Q: What does LDA give for L12 Fe3Ga [Pm-3m] (-1.6% uniaxial strain along [001])?
A: The density of states within about 0.2 eV of the Fermi level is 0.765 states/eV per atom, the spin polarisation near the Fermi level is 5.22 %, the largest spin moment on one atom is 2.147 μB, the energy relative to the unstrained cell is 0.647 meV/atom and the uniaxial stress, positive in tension is -0.971 GPa.
As measured, unstrained Fe3Ga (Fm-3m) has an ordered moment of 1.7 μB (for Fe).

Q: What does PBE give for orthorhombic Hf₂GeNbO₈ [Pmm2] (remark: doubtful: it includes the strain energy of another functional's geometry)?
A: The formation energy is -2.67 eV per atom.

Q: What does LDA give for tetragonal ordered K₀.₇₅Na₀.₂₅CuMoN₂ [I4̄m2]?
A: The density of states within about 0.4 eV of the Fermi level is 0.575 states/eV per atom.

Task: estimate the PBE+D3(BJ) result for rhombohedral Bi₂SeTe₂ [R3m].
Answer: volume 31.6 Å³ per atom

Q: What does r²SCAN give for SnSiO4 [Cmmm] (+1.6% uniaxial strain along [100])?
A: The energy relative to the unstrained cell is 3.176 meV/atom and the uniaxial stress, positive in tension is 6.744 GPa.

Q: What does PBEsol give for ZrHfC2 [P4/mmm] (remark: doubtful: it includes the strain energy of another functional's geometry)?
A: The formation energy is -0.97 eV per atom.

Q: What does PBE give for orthorhombic ZrFe₆Si₆ [Cmmm] (remark: doubtful)?
A: The volume is 12.5 Å³ per atom.

Q: What does PET-OMAD-S (machine-learned potential) give for trigonal ordered Sn₀.₂₅Ge₀.₃₇₅Si₀.₃₇₅ [P3m1]?
A: The formation energy is 0.10 eV per atom.

Q: What does HSE06@PBE give for monoclinic Cs₃Bi₇Se₁₂ [Cm] (+1% uniaxial deformation along [100])?
A: The theoretical band gap is 1.06 eV.

Q: What does PET-OMat-S (machine-learned potential) give for trigonal Ti₂Nb₃CrN₆ [P3m1]?
A: The lowest optical phonon at the zone centre (negative if imaginary) is 83.23 cm⁻¹.

Task: estimate the PBE result for Y2HfNbO7 [Cm].
Answer: theoretical band gap 0.00 eV

Task: estimate the SevenNet-l3i5 (machine-learned potential) result for monoclinic BiAl₃O₆ [Cm].
Answer: formation energy -2.37 eV per atom

Q: What does PBE give for wurtzite zinc sulphide (starting from the wurtzite structure)?
A: The energy relative to the R3m structure is 1.97 meV/atom.

Task: estimate the r2SCAN+rVV10 result for monoclinic PtPd₃GeSi₃ [Pm].
Answer: formation energy -0.53 eV per atom

Q: What does PBE+D3(BJ) give for trigonal TiSnS₄ [P3̄m1] (in the unit cell of ZrSnS₄)?
A: The theoretical band gap is 0.39 eV.

Q: What does LDA give for Sn2Ge2SSe3 [Pm] (+1.2% uniaxial strain along [100])?
A: The theoretical band gap is 0.59 eV.

Task: estimate the PBEsol result for orthorhombic PtPd₇Si₄ [Pmm2].
Answer: formation energy -0.61 eV per atom

Q: What does LDA give for hexagonal manganese(II) telluride [P6₃/mmc] (biaxial ε_∥ = +2.4%, (0001) plane)?
A: The volume is 17.9 Å³ per atom.
As measured, unstrained MnTe (Fm-3m) has a volume of 26.73 Å³/atom (diffraction).

Q: What does PBEsol give for Si2CGe [Cm] (+1% biaxial strain in the (010) plane)?
A: The longest distance from Ge to its first shell of neighbours is 2.414 Å and the strain normal to the (010) plane is -1.045 %.

Task: estimate the SevenNet-l3i5 (machine-learned potential) result for monoclinic Pt₃NiTi₂Si₂ [Pm] (remark: without LO-TO splitting).
Answer: highest zone-center phonon frequency 355 cm⁻¹

Q: What does LDA+U give for orthorhombic Sr₂TiSnO₆ [Amm2] (in the unit cell of Ba₂TiSnO₆)?
A: The mean electron effective mass is 0.34 electron masses.

Task: estimate the HSE06@PBE result for cubic LiBaLaTeO₆ [F4̄3m].
Answer: theoretical band gap 5.68 eV

Task: estimate the revPBE result for B2 NiMn.
Answer: density of states within about 0.2 eV of the Fermi level 0.752 states/eV per atom, mean Fermi velocity 3.484 10⁵ m/s, spin polarisation near the Fermi level -64.95 % and largest spin moment on one atom 3.422 μB

Task: estimate the PET-OMAD-S (machine-learned potential) result for tetragonal GaAl₆BN₈ [P4̄2m].
Answer: bulk modulus 208 GPa

Q: What does PET-OMat-S (machine-learned potential) give for cubic Cs₂MoNaF₆ [Fm3̄m] (biaxial ε_∥ = +1.2%, (111) plane)?
A: The lowest optical phonon at the zone centre (negative if imaginary) is 63.88 cm⁻¹.

Task: estimate the LAK result for CaBe2Ge2-type SrPd₂Sb₂.
Answer: density of states within about 0.2 eV of the Fermi level 0.433 states/eV per atom

Q: What does PET-OMat-S (machine-learned potential) give for tetragonal Ba₂CuTeSe₆ [I4/m]?
A: The formation energy is -0.82 eV per atom.

Task: estimate the GW (G0W0@PBEsol) result for monoclinic ordered LiTa₀.₅Nb₀.₅O₃ [C2] (+2% uniaxial deformation along [010]).
Answer: theoretical smallest direct gap 5.717 eV

Task: estimate the LDA result for orthorhombic SnSi₂CGe₂ [Imm2] (+0.8% uniaxial deformation along [010]).
Answer: volume 18.7 Å³ per atom

Q: What does rigid-ion Morse (force field) give for tetragonal ordered Mg₀.₅Zn₀.₅O [P4̄m2] (biaxial ε_∥ = +1%, (001) plane)?
A: The volume is 11.9 Å³ per atom.

Task: estimate the PBE+SOC result for body-centered cubic platinum.
Answer: density of states within about 0.2 eV of the Fermi level 1.029 states/eV per atom and mean Fermi velocity 5.746 10⁵ m/s

Q: What does LDA give for InAlSb2 [P3m1]?
A: The mean electron effective mass is 0.05 electron masses.